Simulation summary

In the lab, Rb2ZrCl6 (Fm-3m) shows a volume of 29.29 Å³/atom (diffraction). When vacancy-ordered double perovskite Rb2ZrCl6 is calculated with r2SCAN+rVV10, the volume is 28.2 Å³/atom.

When neutral N in an interstitial position in Ni2AgAl3 (P4/mmm) (24-atom host supercell) is calculated with LDA, the density of states within about 0.4 eV of the Fermi level is 0.369 states/eV per atom.

We ran r2SCAN on a (110) thin film of AgBSe2 (thickness t ≈ 8 Å (ordered-cell indices), Te substitution at the outermost Se sites) and found that its calculated band gap is 1.54 eV.

We ran r2SCAN on an As-for-P substitution in Zr5Sn3P (P63/mcm) (site fraction 1/4) and found that its substitution energy is 0.61 eV.

When a freestanding sheet of HfTaTi2Se8 (Cm) (1-layer-thick film) is calculated with rVV10, the density of states within about 0.2 eV of the Fermi level is 0.443 states/eV per atom.

We ran HSE06 on a neutral vacancy on the Se sublattice (site 3 of 3) in La8Ge3Se5 (R-3m) (32-atom host supercell) and found that its density of states within about 0.4 eV of the Fermi level is 0.325 states/eV per atom.

We ran PBEsol on the (100) surface of In3GaAs2Sb2 (C2/m) (13.4 Å film) and found that its density of states within about 0.2 eV of the Fermi level is 0.349 states/eV per atom.

When a (010)-oriented surface of CuBiO2 (C2/m) (9.0-Å-thick slab) is calculated with HSE06, the mean distance to the nearest neighbour is 1.883 Å, the distance between the film's outermost nuclei is 7.255 Å and the shortest distance between two atoms is 1.799 Å.